First-principles data

We ran rev-vdW-DF2 on orthorhombic AlFeBi₂O₆ (Pmm2, No. 25) ((001) in-plane biaxial strain of +1%) (remark: not the ground state) and found that its V/N is 12.9 Å^3/atom.
When monoclinic NbHf₃S₈ (P2/m, No. 10) (uniaxial strain ε = +3% along [010]) is calculated with LDA (remark: doubtful), the average DOS within approximately ±0.4 eV of the Fermi level is 0.272 states/eV per atom.
We ran PBE on Co8Si3Ge (Pm) (+1.5% biaxial strain in the (001) plane) and found that its longest Ge–neighbour distance in the first coordination sphere is 2.659 angstrom and its strain along the (001) plane normal is -1.220 %.
When an ultrathin sheet of ordered W₀.₅Mo₀.₅Se₁.₅Te₀.₅ (-0.75% uniaxial strain along the shortest lattice vector) is calculated with Stillinger-Weber (force field), the strain energy per atom is 0.614 meV/atom and the 2D uniaxial stress σ (positive in tension) is -0.805 N/m.
We ran LDA on an ultrathin sheet of InS and found that its lowest Γ-point phonon frequency excluding acoustic modes (imaginary reported as negative) is 42.77 cm-1.
When tetragonal Zr₂SnPbO₆ (P4/mmm, No. 123) is calculated with PBEsol, the V/N is 14.2 Å^3/atom.
When orthorhombic LiH₂N (Pccn, No. 56) is calculated with PBE+D3(BJ) (remark: without LO-TO splitting), the highest optical phonon frequency at Γ is 3358 cm-1. Measurements on LiH2N (I-4) find a highest zone-centre phonon of 3310 cm⁻¹ (powder, FT-IR transmission).
When tetragonal ordered Hf₀.₅Zr₀.₅O₂ (P4̄m2, No. 115) ((001) in-plane biaxial strain of -1%) is calculated with PBE, the V/N is 11.2 Å^3/atom.
When TiTaNbN3 (I4mm) is calculated with PBEsol, the ρλ product along [001] is 6.205 10⁻¹⁶ Ω m².
When orthorhombic Ni₃Pd₃Si₂ (Pmmm, No. 47) is calculated with BLYP (remark: doubtful), the average DOS within approximately ±0.2 eV of the Fermi level is 0.387 states/eV per atom.
We ran PBE on LuScO3 (P3m1) and found that its directionally averaged hole effective mass (harmonic mean) is 0.854 m_e.
We ran r2SCAN on hexagonal GaScIn₂O₆ (P6̄m2, No. 187) and found that its K0 is 182 GPa.
We ran PBE on zinc-blende GaAs (F-43m) and found that its V/N is 23.7 Å^3/atom. In the lab, it shows a volume of 22.59 Å³/atom (diffraction).
We ran HSE06@PBE on an ultrathin sheet of As₂S₃ (lattice parameters set to As₂Se₃ values) and found that its electron affinity (EA) is 4.67 eV.
When tetragonal CoLiCsF₄ (P4/mmm, No. 123) (at 4.5 GPa) is calculated with HSE03, the largest atomic spin magnetic moment is 2.570 Bohr magnetons.
When CdIn2SnO6 (P-6m2) is calculated with PBEsol+D3(BJ) (remark: doubtful: it includes the strain energy of another functional's geometry), the ΔEf is -1.39 eV atom⁻¹.
When trigonal AlGaNAs (P3m1, No. 156) (+1.5% shear deformation between [0001] and [11̄00]) is calculated with LDA, the average DOS within approximately ±0.2 eV of the Fermi level is 0.137 states/eV per atom, the strain energy per atom is 0.473 meV/atom and the τ is 0.618 GPa.
When cubic Cu₆PtPd (Fm3̄m, No. 225) is calculated with RPBE, the V/N is 13.3 Å^3/atom.
We ran RPBE on orthorhombic PdLi₂O₂ (Immm, No. 71) ((100) in-plane biaxial strain of +3%) and found that its lowest Γ-point phonon frequency excluding acoustic modes (imaginary reported as negative) is 205.4 cm-1.
When orthorhombic TiLa₂O₅ (Pnma, No. 62) (biaxially strained by +2% in the (001) plane, cell otherwise fixed) is calculated with PBEsol, the electron band mass is 2.28 m_e.
We ran PBE on Ni2PAs (Amm2) (Amm2 order with 61% unlike pairs) and found that its ΔEf is -0.30 eV atom⁻¹.
We ran PET-MAD-S 1.6 (machine-learned potential) on orthorhombic KNa₂S₃ (Amm2, No. 38) and found that its Hill shear modulus is 10.84 GPa and its E_VRH is 28.39 GPa.
We ran SevenNet-l3i5 (machine-learned potential) on monoclinic Al₃Ga₂CuO₈ (Cm, No. 8) and found that its ΔEf is -2.21 eV atom⁻¹.
We ran PBE on CuNiF4 (Cmmm) (-1.5% uniaxial strain along [100]) (remark: doubtful) and found that its magnetization M is 0.17 μ_B/atom.
When cubic Ag₂SiF₆ (Fm3̄m, No. 225) is calculated with PBEsol (remark: without LO-TO splitting), the highest optical phonon frequency at Γ is 711 cm-1.
We ran PBE+D3(BJ) on hexagonal InP (P6₃/mmc, No. 194) and found that its K0 is 80 GPa. Measurements on InP (cubic, F-43m) find a bulk modulus of 71 GPa.
We ran HSE06 on Cd2Ge2N3Cl3 (R3) and found that its calculated VBM–CBM gap is 2.24 eV.
When tetragonal SnK₂BrClI₄ (I4mm, No. 107) is calculated with r2SCAN, the ρ_calc is 3.859 g/cm^3, the average nearest-neighbor distance is 2.977 angstrom, the unit-cell parameter a is 8.247 angstrom, the lattice constant c is 10.37 angstrom and the mean distance d_avg of the 12 nearest atoms from the K site is 3.977 angstrom.
When cubic FeSb₂ (Pa3̄, No. 205) is calculated with LDA, the magnetization M is 0.49 μ_B/atom.
We ran PBEsol on 6H-GeC (P63mc) (started as P63mc) and found that its ΔEf is 0.36 eV atom⁻¹.
We ran HSE06@PBE on rhombohedral ordered AgTa₀.₅Nb₀.₅O₃ (R3, No. 146) (biaxially strained by +2% in the (0001) plane, cell otherwise fixed) and found that its calculated smallest direct gap is 4.021 eV.
We ran r2SCAN on marcasite-type RuAs₂ ((001) in-plane biaxial strain of +2%) and found that its V/N is 17.4 Å^3/atom. Measurements on unstrained RuAs2 (Pnnm) find a volume of 16.61 Å³/atom (diffraction).